formula, symmetry, case, functional, theoretical band gap [eV], measured
N, "C2221, no. 20", -, PBEsol+D3, 6.54, "N2 (Pa-3): optical gap = 8.5 eV (film, 6 K, VUV absorption)"
Ti8Ni, "I4/mmm, no. 139", pressurized to 12 GPa, DFT (PBEsol), 0.00, -
Zr3Te, "I-4, no. 82", -, HISS, 0.00, -
Nb3MoCo3Al, "P-6m2, no. 187", -, vdW-DF-C09, 0.00, -